| compound | space group | functional | volume [Å³/atom] | measured |
|---|---|---|---|---|
| GaN3Sr3 | No. 176 | HSE06 | 19.1 | volume = 19.25 Å³/atom (235 K, diffraction) |
| Se3TaTl | No. 62 | r2SCAN+rVV10 | 25.7 | - |